Computed values

ZrRh3B2 in P6/mmm
functional: DFT (r2SCAN)
calculated band gap: 0.00 eV

Tl2TiO3 in Pnma
functional: r²SCAN+rVV10
calculated band gap: 2.37 eV

NaScTi2O6 in P21/m
functional: DFT (r2SCAN)
calculated band gap: 2.78 eV

AgGa2Te3I in Cm
functional: hybrid DFT (HSE06)
calculated band gap: 1.32 eV

YbZrOs4 in P-3m1
functional: DFT (r2SCAN)
calculated band gap: 0.00 eV

RbCd2Zn2Sb3 in R-3m
functional: r²SCAN+rVV10
calculated band gap: 0.24 eV

Cs3MgBr5 in I4/mcm
functional: hybrid DFT (HSE06)
calculated band gap: 5.17 eV

Ag2Lu2MgTe5 in R3m
functional: r²SCAN+rVV10
calculated band gap: 1.25 eV

Li3ScBi2 in I-42d
functional: hybrid DFT (HSE06)
calculated band gap: 1.55 eV

MgZnTi2O6 in R3
functional: DD-r²SCANH with spin-orbit coupling
calculated band gap: 5.62 eV

orthorhombic digallium triselenide
functional: hybrid DFT (HSE06)
calculated band gap: 1.60 eV
measured: Ga2Se3 (β, Cc): band gap = 2.04 eV (77 K, indirect, electroabsorption)

tetragonal palladium monoxide
functional: hybrid DFT (HSE06)
calculated band gap: 0.90 eV
measured: optical gap = 0.6 eV (298 K, diffuse reflectance)

ordered Rb0.2Na0.2Li0.6Br in P21
functional: DFT (r2SCAN)
calculated band gap: 5.00 eV

Sr2(CO3)(SO3) in Pm
functional: hybrid DFT (HSE06)
calculated band gap: 6.28 eV

Pr8Mn7GeO24 in P-1
functional: r²SCAN+U
remark: 4f levels left out
calculated band gap: 0.00 eV

Mg3SbAs in C2/m
functional: HSE06+D3
calculated band gap: 1.53 eV

K2CrF5 in P4/mmm
functional: r²SCAN+U
calculated band gap: 3.38 eV

RbLiCd3S4 in P3m1
functional: DFT (r2SCAN)
calculated band gap: 1.84 eV

YHf2O5F in Pc
functional: DFT (r2SCAN)
calculated band gap: 4.56 eV

RbLuHfO4 in Pbcm
functional: HSEsol
calculated band gap: 5.37 eV

TlAgSe in P4/nmm
functional: hybrid DFT (HSE06)
calculated band gap: 0.83 eV

Na6CuF8 in P-6m2
functional: DFT (r2SCAN)
calculated band gap: 1.14 eV

LiYGe in P-62m
functional: DFT-PBE
calculated band gap: 0.00 eV

CsZnAs in P63/mmc
functional: hybrid DFT (HSE06)
calculated band gap: 1.14 eV

RbAuHfTe3 in P-1
functional: hybrid DFT (HSE06)
calculated band gap: 0.75 eV

potassium scandium diphosphate in P312, start: r²SCAN
functional: GW (G0W0 from r²SCAN)
calculated band gap: 8.85 eV

ordered ReSe1.5S0.5 in P-1
functional: DD-r²SCANH with spin-orbit coupling
calculated band gap: 1.48 eV

Mg4Sb2O9 in P-3c1
functional: DD-r²SCANH with spin-orbit coupling
calculated band gap: 6.45 eV

zircon-type holmium orthovanadate
functional: hybrid DFT (HSE06)
remark: 4f levels left out
calculated band gap: 4.48 eV
measured: band gap = 3.79 eV (optical absorption)

Ba2CuIrO6 in I4/mmm
functional: DFT (r2SCAN)
calculated band gap: 0.00 eV

tin hypothiodiphosphate in R-3, start: r²SCAN
functional: GW (G0W0 from r²SCAN)
calculated band gap: 2.38 eV

Gd2TeS2 in P-3m1
functional: r²SCAN+D3
calculated band gap: 1.88 eV